Simulation summary

Sc2Zn2Sn (P4/mbm), neutral Sc-on-Zn antisite, 30-atom cell by mBEEF → density of states within about 0.4 eV of the Fermi energy 0.539 states/eV per atom
InGeGaTe3 (P3m1), neutral Te interstitial, 24-atom cell by DFT-LDA → density of states within about 0.4 eV of the Fermi energy 0.361 states/eV per atom
Ag1 Hf1 In1 Pd1 (F-43m) by vdW-DF → density of states within about 0.4 eV of the Fermi energy 0.402 states/eV per atom
I1 N1 U1, ultrathin sheet by N12 (remark: doubtful) → density of states within about 0.4 eV of the Fermi energy 1.339 states/eV per atom, spin polarisation of the electronic states near the Fermi level 98.98 %
Al4 In1 Sr2 Zn3 (C222), zinc-site lithium (4-fold site), 1-in-9 replacement by DFT (PBEsol) → density of states within about 0.4 eV of the Fermi energy 0.330 states/eV per atom
In4 Mg1 Pt1 (I4/mcm), platinum-site nickel, 1-in-4 replacement by r2SCAN+rVV10 → density of states within about 0.4 eV of the Fermi energy 0.368 states/eV per atom
Mo5 W2 (I4/mmm) by vdW-DF → density of states within about 0.4 eV of the Fermi energy 0.613 states/eV per atom
Y2Sc4AsS5 (P1) by r2SCAN meta-GGA → density of states within about 0.4 eV of the Fermi energy 0.475 states/eV per atom, shear modulus (VRH average) 56.07 GPa, VRH-averaged elastic modulus E 141.3 GPa, mixing energy relative to Sc₆AsS₅ and Y₆AsS₅ in the C2/m structure 21.18 meV per atom, ν_H 0.260, speed of sound (longitudinal, polycrystalline) 6.397 km s⁻¹
Ba3 O7 Ta2 (I4/mmm), neutral tantalum-site vacancy, calculated in a cell of 24 atoms by DFT (PBEsol) → density of states within about 0.4 eV of the Fermi energy 0.351 states/eV per atom
Ga1 Ge3 Ti2 (Amm2) by HSEsol → density of states within about 0.4 eV of the Fermi energy 0.268 states/eV per atom
Ca1 Pt1 Ru1 Si2 (I-4m2) by DFT (PBEsol) → density of states within about 0.4 eV of the Fermi energy 0.350 states/eV per atom
orthorhombic Pt₃Si by HSE06 hybrid DFT → density of states within about 0.4 eV of the Fermi energy 0.208 states/eV per atom
Nb2 Ni1 S4 Se2, sulfur-site antimony (next to 3 Nb) in a sheet, 1-in-12 replacement by r2SCAN+SOC → density of states within about 0.4 eV of the Fermi energy 0.262 states/eV per atom
In3 Sc10 Te3 (P-62m) by DFT (PBEsol) → density of states within about 0.4 eV of the Fermi energy 0.849 states/eV per atom
B2 Co5 P1 (Fmmm), cobalt-site iron (4-fold site), 1-in-20 replacement by HSE06 hybrid DFT → density of states within about 0.4 eV of the Fermi energy 0.155 states/eV per atom, spin polarisation of the electronic states near the Fermi level 18.62 %, largest local magnetic moment (spin contribution) 3.176 μB
WC-type zirconium monotelluride, zirconium-site vanadium, 1-in-18 replacement by r2SCAN meta-GGA (remark: doubtful) → density of states within about 0.4 eV of the Fermi energy 0.307 states/eV per atom, total spin magnetic moment of the cell 1.321 μB, largest local magnetic moment (spin contribution) 2.526 μB
Ti2Sn (P63/mmc) by mBEEF → density of states within about 0.4 eV of the Fermi energy 0.839 states/eV per atom
Ga1 Zn1 Zr4 (P4/mcc), neutral zinc-on-zirconium antisite, calculated in a cell of 24 atoms by DFT-LDA (remark: doubtful: the average over energy may be far from the value at the Fermi level itself, and can even change the other way) → density of states within about 0.4 eV of the Fermi energy 1.086 states/eV per atom
Ge2 Pd1 Y1 Zn1 (I-4m2), germanium-site silicon, 1-in-10 replacement by HSE12s → density of states within about 0.4 eV of the Fermi energy 0.180 states/eV per atom
Al5 Ga1 (P-6m2), gallium-site indium, 1-in-4 replacement by MS-B86bl → density of states within about 0.4 eV of the Fermi energy 0.377 states/eV per atom
paramelaconite (Cu₄O₃) by r2SCAN+D3(BJ) → density of states within about 0.4 eV of the Fermi energy 0.164 states/eV per atom, spin polarisation of the electronic states near the Fermi level -8.07 %, largest local magnetic moment (spin contribution) 0.628 μB [observed: ordered moment 0.46 μB (for Cu, on Cu²⁺, the only magnetic site, by neutron diffraction, on a natural single crystal)]
Zr2Co2Al (Immm), neutral Zr vacancy, 30-atom cell by HSE06 hybrid DFT → density of states within about 0.4 eV of the Fermi energy 0.524 states/eV per atom
FePd9Ag2 (P4/mmm), In substituting for Ag, 1 in 4 by mBEEF → density of states within about 0.4 eV of the Fermi energy 0.793 states/eV per atom, spin polarisation of the electronic states near the Fermi level -26.42 %, total spin magnetic moment of the cell 10.98 μB, largest local magnetic moment (spin contribution) 3.531 μB
Ba2 Bi5 Ge1 (I4mm), neutral germanium-on-bismuth antisite (5-fold site), calculated in a cell of 32 atoms by r2SCAN meta-GGA (remark: doubtful: the cells may differ in a second way, such as a distortion that only some of them made, so their differences needn't come from the stated change) → density of states within about 0.4 eV of the Fermi energy 0.460 states/eV per atom